DFT results

[DFT-r2SCAN] Y2Fe2Ni15 (R-3m): computed band-gap energy = 0.00 eV
[DFT-r2SCAN] Ba3Nb16O23 (Cmmm): computed band-gap energy = 0.00 eV
[DFT-HSE06] CaSiO₃ (P2₁2₁2₁, no. 19): computed band-gap energy = 6.66 eV
[DFT-r2SCAN] manganese iron germanide (Mn₃Fe₃Ge₂) (P6̄m2, no. 187): computed band-gap energy = 0.00 eV
[r2SCANh] sodium lanthanum silver sulfide (NaLa₂₀Ag₃S₃₂) (I4̄, no. 82): computed band-gap energy = 2.53 eV
[DFT-HSE06] Ca3Si2O7 (P21/c): computed band-gap energy = 6.22 eV
[DFT-HSE06] titanium tin oxide (Ti₂SnO₆) (P3̄1m, no. 162): computed band-gap energy = 3.53 eV
[r2SCAN+rVV10] Cd₄TeS₃ (Pmn2₁, no. 31): computed band-gap energy = 1.40 eV
[DFT-r2SCAN] radium zirconium oxide (Ra₃Zr₂O₇) (I4/mmm, no. 139): computed band-gap energy = 3.70 eV
[DFT-HSE06] chalcopyrite MgSnAs₂: computed band-gap energy = 1.24 eV
[DFT-r2SCAN] yttrium gold silicide (YAu₂Si₂) (I4/mmm, no. 139): computed band-gap energy = 0.00 eV
[DFT-HSE06] Ba₃ZnTiWO₉ (P6₃mc, no. 186): computed band-gap energy = 4.49 eV
[DFT-HSE06] Cu₃PSe₂S₂ (Pmn2₁, no. 31): computed band-gap energy = 1.60 eV
[DD-RSH-CAM with spin-orbit coupling] wurtz-stannite Li₂CdGeS₄: computed band-gap energy = 4.34 eV [measured: band gap 3.15 eV]
[DD-RSH-CAM with spin-orbit coupling] yttrium bismuth oxide (YBi₁₅O₂₄) (Pm, no. 6): computed band-gap energy = 3.06 eV
[DFT-HSE06] silver vanadium oxide (AgV₃O₈) (C2/m, no. 12): computed band-gap energy = 1.12 eV